r²SCAN predicts that Al10O19Si2 (space group Pm, No. 6) has a min ω_opt(Γ) of 70 1/cm and a maximum phonon frequency ω_max at the Gamma point (no NAC) of 1239 1/cm.
r²SCAN, with independent particles predicts that Cr2Te4V (space group C2/m, No. 12) has an imaginary part of the film's refractive index at 365 nm of 1.79 and a film RI at 365 nm of 2.85.
HSE06 gives chalcopyrite AgAlTe2 a magnetization M of 0.00 μB per atom.
r²SCAN predicts that GeTh2 (space group I4/mcm, No. 140) has an average volume per atom of 28.0 Å³/atom.
HSE06 predicts that Cu2HgIn2S5 (space group C222_1, No. 20) has a magnetization M of 0.00 μB per atom.
r²SCAN+rVV10 predicts that Ga4Sc3 (space group Immm, No. 71) has a volumetric mass density of 5.32 g/cm³, a decomposition energy (negative if stable) of 27 meV atom⁻¹, a cohesive energy of 4.19 eV/atom and a D(EF) of 0.47 per eV per atom.
strained cells' levels (r²SCAN, without spin-orbit coupling) predicts that CdCu2GeS2Se2 (space group C2, No. 5) has an electron deformation potential of 5.8 eV.
r²SCAN predicts that Sc3In (space group Pm-3m) has a largest local moment of 0.48 μB, a μ_0M_s of 0.24 T and an energy by which FM order is favored over the best competing order of 11 meV per magnetic atom. As measured, Sc3In (P63/mmc) has an ordered moment of 0.051 μB (for Sc, magnetisation). As measured, Sc3In (hexagonal, P63/mmc) has a saturation moment per atom of 0.045 μB.
Boltzmann equation in r²SCAN gives InMg2N4Sb (space group Pc, No. 7) (temperature: 300) an orientation-averaged phonon thermal conductivity at 300 K from r²SCAN Boltzmann transport calculations of 38.45 W m-1 K-1, a κ_lat along the lowest-conductivity axis (T = 300 K, BTE, r²SCAN) of 36.06 W m-1 K-1, a κL anisotropy (max/min) at 300 K from the r²SCAN phonon BTE of 1.16, a r2SCAN BTE mode-averaged phonon linewidth normalized by frequency at 300 K of 0.43 % and a fractional contribution of intermode tunnelling to κph at T = 300 K from the phonon Boltzmann equation in r2SCAN of 0.27 %.
HSE06+D3 predicts that ClOV (space group Pmmn, No. 59) (temperature: 300) has a Γ_4ph/Γ_total of heat-carrying modes (300 K, BTE, HSE06) of 17.4 % and a thermal-conductivity-weighted median phonon mean free path at 300 K from HSE06 BTE calculations of 46.9 nm.
Boltzmann equation in r²SCAN+U, with La's mass set to 40 predicts that CaLaMnNbO6 (space group Pc, No. 7) (temperature: 300, mass of: La, mass: 40.0) (remark: without scattering by spins) has an average lattice thermal conductivity at 300 K (BTE, r2SCAN+U) with the atomic mass of one element changed of 2.86 W m-1 K-1, a maximum directional κ_lat at T = 300 K from the phonon BTE with r²SCAN+U force constants and an artificial mass for one element of 3.03 W m-1 K-1, a lowest directional κL at 300 K (r2SCAN+U, phonon BTE, one element's mass altered) of 2.64 W m-1 K-1, a ratio of highest to lowest directional lattice thermal conductivity at 300 K from the Boltzmann transport equation with r2SCAN+U and a modified atomic mass for one element of 1.15, a mean lattice thermal conductivity κl at 300 K with all elements monoisotopic and one assigned a different mass (Boltzmann transport, r2SCAN with a Hubbard U) of 2.86 W m-1 K-1 and an a-axis lattice thermal conductivity at 300 K (BTE, r2SCAN+U, atomic mass of one element modified) of 2.95 W m-1 K-1.
PBEsol predicts that the (210) surface of CaNbO3 (space group Pnma) has a surface energy γ of 1.42 J m-2.